Computed values

Crystal, Symmetry, System, Functional, Remark, Result, experimental value
NiSnO2Cl2, #25, "neutral O-site vacancy (VO) (site 2 of 2), calculated in a cell of 24 atoms", vdW-DF-cx, -, net μ_spin per cell 8 μ_B; maximum atom-resolved spin moment 1.520 μ_B, -
D022 NbPd3, #139, "neutral antisite Nb on the Pd sublattice (NbPd) (site 2 of 2), 36-atom cell, Nb-rich growth conditions", r2SCAN, doubtful: it includes the strain energy of another functional's geometry, energy of formation 1.20 eV, -
BeO, P42/mnm, "neutral O vacancy, 32-atom cell, Be-rich", RPBE+D3, doubtful: it includes the strain energy of another functional's geometry, energy of formation 1.95 eV, -
Pb3ZrTi2O9, #25, "Sb on the Pb site (SbPb) (site 2 of 2), 1 out of 6", PBEsol, -, unit cell dimension a 3.976 Å; b-axis length 11.89 Å; cell length c 4.167 Å; average distance from the impurity site to the 8 nearest atoms 2.547 Å; ΔV_atom/V_atom -1.210 %, -
rock-salt CaS, Fm-3m, -, PBEsol, -, unit cell dimension a 5.633 Å, "a = 5.68 Å (NaCl type, 298 K)"
ordered In0.6Ga0.2Al0.2Sb, #160, "(11-20) face, 4.5 Å thick", r2SCAN, -, surface energy γ 0.39 J m-2, -
1T-TiSe2, -, "isolated sheet, 1L nanosheet", rev-vdW-DF2, -, DOS near E_F (about ±0.2 eV) 0.335 states/eV per atom, -
ordered Cd0.5Zn0.5Se, #160, "(11-20) face, 8.4 Å thick", PBE, -, surface energy γ 0.24 J m-2, -
ordered InAs0.75Sb0.25, #8, "neutral In-site vacancy (VIn) (site 5 of 6), relative to the pure elements, supercell of 32 atoms", LDA, doubtful: it includes the strain energy of another functional's geometry, energy of formation 2.89 eV, -
ZrTiCSe, R3m, "Te substituting for Se, 1 in 7", PBEsol, -, DOS near E_F (about ±0.4 eV) 0.384 states/eV per atom, -
Ge5Si2C5, #6, "neutral C-site vacancy (VC) (site 5 of 5), relative to the pure elements, supercell of 24 atoms", PET-MAD-S 1.6 (machine-learned potential), -, energy of formation 1.00 eV, -
Ti2SiGe, P2/m, "(110) surface, 9.1 Å film", PBE, -, electron work function 4.48 eV, -
beta-AlGaO3, -, "(100) face, 5.2 Å thick", PBE, -, ionization energy 6.72 eV, -
TiZrO4, P21, -, HSE06, -, theoretical electronic band gap 4.12 eV, "TiZrO4 (alloy, Pbcn): band gap 3.65 eV (diffuse reflectance at room temperature)"
ordered GeTe0.5Se0.5, -, isolated sheet, PBE, -, ⟨d_NN⟩ 2.614 Å; thickness d from the bottommost to the topmost atom 3.115 Å; unit cell dimension a 5.974 Å; b-axis length 5.999 Å; average distance d_avg from Se to the 3 nearest atoms 2.609 Å; average distance d_avg from Te to the 3 nearest atoms 2.846 Å, -
rutile TiO2, P42/mnm, "neutral Ti vacancy, 24-atom cell", PBEsol, -, net μ_spin per cell 3.994 μ_B; maximum atom-resolved spin moment 0.568 μ_B, -